Computed values

Formula; Symmetry; System; Theory; Cell volume per atom [A^3/atom]; lab value
Sr3Ag2Zn2P4; P-3m1; -1.2% biaxial strain parallel to (10-10); DFT (PBEsol); 21; -
Ni3Fe; Pmmm; -; EAM (force field); 11; Ni3Fe (Pm-3m): volume 11.14 Å³/atom (diffraction)